Formula; Symmetry; Case; Functional; Result; experiment
Fe2BeSi; P4/mmm; -; r²SCAN; "current spin polarization (I_maj − I_min)/(I_maj + I_min) 0.0 %; ħω_p (minimum over directions) 4.75 eV; max. eigenvalue of the ω_p tensor 6.49 eV; resistivity–MFP product 7.8 10⁻¹⁶ Ω m²; best-axis ρλ product 5.4 10⁻¹⁶ Ω m²; resistivity times electron mean free path along the axis where the product is largest 10.0 10⁻¹⁶ Ω m²"; -
NaPd₂H₂; I4/mmm, no. 139; -; r²SCAN; "logarithmic moment ω_log of the Eliashberg spectral function at the r2SCAN level 29.6 meV; clean-limit London penetration depth (r2SCAN) 49 nm; intrinsic coherence length ξ_0 from r²SCAN 126 nm; superconducting gap variation over the Fermi surface (r2SCAN) 175 %; λ⟨ω²⟩ (r2SCAN) 1630 meV²"; -
pyrargyrite Ag₃SbS₃; -; -; r²SCAN, averaged at 300 K; average effective mass of holes 0.53 m₀; -
RaIrB; Cmce; -; r²SCAN; net spin moment 0.0 μ_B/atom; -
SnI₂; Pnma, no. 62; -; r²SCAN+rVV10; "mass density 5.18 g/cm^3; energy relative to competing phases 17 meV atom⁻¹; atomisation energy per atom 2.63 eV/atom"; "SnI2 (C2/m): cohesive energy = 168 kcal/mol, or 2.43 eV per atom (298 K); SnI2 (monoclinic, C2/m): density = 5285 kg/m³ (298 K)"
H₅O₂F; C2, no. 5; -; r²SCAN+rVV10, at 0 K, by one route; spontaneous polarization 33.8 μC/cm2; -
perovskite BaSnO₃; -; -; a calculation of effective masses (r²SCAN on HSE06's structure, without spin-orbit coupling); "minimum eigenvalue of the hole effective-mass tensor 1.93 m₀; effective hole mass m_h* along the direction of largest mass 1.93 m₀; vertical energy spacing from the valence band edge to the next band below 0.00 eV; smallest vertical gap to the next band up among states near the conduction band edge 3.84 eV; smallest energy separation to the next band among states near the valence band maximum 0.00 eV; magnitude of the exchange splitting of the conduction band edge 0.00 eV"; -
CdSiSe3; I-42d; -; r²SCAN; computed Kane energy E_P of the lowest direct interband transition 8.54 eV; -
Ca₅BiSb₂; I4/mcm, no. 140; -; r²SCAN+rVV10; "mass density 4.42 g/cm^3; energy relative to competing phases 107 meV atom⁻¹; atomisation energy per atom 3.44 eV/atom"; -
Zn(NH₃)CN₂; Fdd2, no. 43; -; r²SCAN+rVV10; computed bandgap energy 3.5 eV; -
Ca₄Cd₃; I4/mmm, no. 139; -; r²SCAN; E_form -0.3 eV/atom; -
TiGeO₄; Pmn2₁, no. 31; -; r²SCAN; net spin moment 0.0 μ_B/atom; -
trigonal Mg₃As₂; -; -; r²SCAN; average effective mass of the heavier carrier 0.33 m₀; -
MS2-LiB; P63/mmc; -; r²SCAN; "mass density 1.26 g/cm^3; atomisation energy per atom 4.07 eV/atom; Fermi-level density of states 0.187 per eV per atom"; -
CaCN₂; R-3m, no. 166; -; r²SCAN; computed smallest direct gap 4.81 eV; -
Zr2HS3Cl3; Cm; -; HSE06; computed smallest direct gap 3.27 eV; -
ScTaOs₂; Fm-3m, no. 225; -; PBEsol; "phonon-limited electrical resistivity at room temperature in the lowest-resistivity direction 4.85 μΩ cm; ratio of the largest to the smallest principal resistivity 1.00; phonon-limited electrical resistivity at 77 K from the Ziman formula 0.66 μΩ cm; relative temperature coefficient of the electron-phonon resistivity, d(ln ρ)/dT, at room temperature 0.37 % per K; electron momentum relaxation time at room temperature (Drude model) 99.4 fs; unscreened plasma energy ħω_p calculated with the PBEsol functional 3.18 eV"; -
NaScMo₂O₈; P-3m1, no. 164; -; r²SCAN; net spin moment 0.0 μ_B/atom; -
RbTh₂Se₆; Immm, no. 71; -; r²SCAN+rVV10; "width of the photon-energy interval showing hyperbolic behaviour 1.37 eV; chroma √(a*² + b*²) 6; CIELAB L* 52; a* 6; CIE 1976 colour parameter b* -2; minimum plasma frequency over polarization directions 0.05 eV"; -
LiCaSi₂; Pnma, no. 62; -; r²SCAN+rVV10; volume per atom 20 Å³ per atom; volume = 20.26 Å³/atom (diffraction)
TaHS; P-3m1, no. 164; -; PBEsol; volume per atom 14 Å³ per atom; -
TcO₃; Pm-3m, no. 221; -; r²SCAN; E_form -1.4 eV/atom; -
RbBOF₂; Cmc2₁, no. 36; -; r²SCAN; E_form -3.0 eV/atom; -
NaMg₂Pd₂Pt; Cmmm, no. 65; -; r²SCAN; net spin moment 0.0 μ_B/atom; -
NaCu₂Se₂; P4₂/m, no. 84; -; r²SCAN+rVV10; volume per atom 21 Å³ per atom; -
2H-PbI2; P-3m1; carriers: electrons; full matrix elements in PBEsol, on HSE06's bands; full-matrix-element electron mobility 50 cm²/(V s); -
Li₃Cu; Pm-3m, no. 221; -; linear response in PBEsol; λ_ep 0.42; -
RaSrHf₂O₆; Cmmm, no. 65; -; r²SCAN; static ε_r 40; -
RbCd₂SbBr₂; P-4m2, no. 115; -; r²SCAN+rVV10; net spin moment 0.0 μ_B/atom; -
PdPt₃S₄; P4₂/m, no. 84; -; HSE06; computed bandgap energy 1.3 eV; -
CaTe2Br; Cmcm; -; LDA; volume per atom 28 Å³ per atom; -
double perovskite Cs₂AgAsCl₆; -; -; HSE06+D3; net spin moment 0.0 μ_B/atom; -